DFT results

1. Ni2LaNO5 [P-1]: r2SCAN+U volume 12 A^3/atom
2. FeIn2Se3S [P1]: r2SCAN+rVV10 volume 26 A^3/atom
3. KCaGd4YO5Cl6 [P3]: r2SCAN volume 24 A^3/atom
4. cesium platinum germanide (Cs2PtGe3) [P63/mcm], no spin: r2SCAN volume 33 A^3/atom
5. W3O5 [C2/m]: r2SCAN volume 12 A^3/atom
6. molybdenum mononitride [P-43m]: r2SCAN volume 10 A^3/atom; vs experiment: MoN (P63mc): volume 10.01 Å³/atom (diffraction)
7. TiNbCrMnNi [P4/nmm]: r2SCAN volume 14 A^3/atom
8. lithium iron fluoride (Li2FeF4) [Cmmm]: r2SCAN+U volume 15 A^3/atom
9. Fe4CoPt3 intermetallic [P4/mmm]: r2SCAN volume 13 A^3/atom
10. lithium tin telluride (Li4SnTe4) [Aea2]: HSEsol volume 29 A^3/atom
11. tantalum vanadium carbide (TaV2C2) [I4/mmm]: r2SCAN volume 11 A^3/atom
12. BeAl2Sn2N4 [Pmc21]: r2SCAN+rVV10 volume 13 A^3/atom
13. LaPd2VO6 [P-1]: r2SCAN volume 14 A^3/atom
14. Sn2InCuSiN4 [P21/c]: r2SCAN+rVV10 volume 15 A^3/atom
15. hafnium niobium oxide (HfNb2O5) [Immm]: r2SCAN volume 12 A^3/atom
16. Re3Se4F [C2/m]: r2SCAN+rVV10 volume 23 A^3/atom
17. titanium nickel carbide (Ti4Ni2C) [Fd-3m]: r2SCAN volume 13 A^3/atom
18. Sr2ZnO2(SeO4) [Pc]: r2SCAN volume 15 A^3/atom
19. molybdenum(II) oxide [I41/amd]: r2SCAN volume 12 A^3/atom
20. Fe6Zn intermetallic [R-3]: r2SCAN volume 12 A^3/atom
21. gallium tin tantalum sulfide (GaSnTaS5) [P-3]: r2SCAN+rVV10 volume 22 A^3/atom
22. TaCo [Pm-3m], no spin: r2SCAN volume 14 A^3/atom
23. paratellurite (tellurium(IV) oxide): r2SCAN+rVV10 volume 15 A^3/atom; vs experiment: volume 14.66 Å³/atom (diffraction)
24. orthorhombic barium silicide: r2SCAN+rVV10 volume 29 A^3/atom; vs experiment: volume 29.03 Å³/atom (diffraction)